Computed values

According to HSE06@PBE, ZrO2 [P42/nmc] (-1% biaxial strain in the (001) plane) has a calculated energy gap of 6.14 eV. In the lab, unstrained ZrO2 (tetragonal, P42/nmc) shows a band gap of 5.8 eV. According to r²SCAN0, AlGaAs2 [Cm] has a calculated energy gap of 2.50 eV. At the r²SCAN level, SSeTa [No. 186] shows a calculated energy gap of 0.00 eV. As measured, SSeTa (1T, P-3m1) has a band gap of 0 eV (a metal, no gap). According to HSE, AsBiSTe₂ [No. 160] has a calculated energy gap of 0.29 eV. At the PBE+D3(BJ) level, Br₂K₂Na₂O [No. 139] shows a calculated energy gap of 1.20 eV. According to GLLB-SC, alpha-SnS [Pnma] has a calculated energy gap of 1.36 eV. Measurements on SnS (Pnma) find a band gap of 1.09 eV (Pnma). According to HSE06@PBE, the potassium lanthanum tin oxide KLaSn₂O₆ [No. 123] (5 GPa) has a calculated energy gap of 3.14 eV. At the WC level, the titanium chromium nitride Ti₂CrN₃ [No. 71] shows a calculated energy gap of 0.00 eV. At the PBE+D3(BJ) level, the aluminum gallium nitride AlGa₂N₃ [No. 187] shows a calculated energy gap of 1.54 eV. When AlGa2N3 (alloy, P63mc) is measured, the band gap is 4.09 eV (film, photoluminescence peak). According to HSE06@PBE, CdP₂S₆Zn [No. 5] has a calculated energy gap of 3.03 eV. According to LDA, the tin indium nitride Sn₂InN [No. 194] (using the Ti₂InN cell parameters) has a calculated energy gap of 0.00 eV. At the HSE06@PBE level, ordered Hf₀.₈Zr₀.₂O₂ [No. 12] shows a calculated energy gap of 5.60 eV.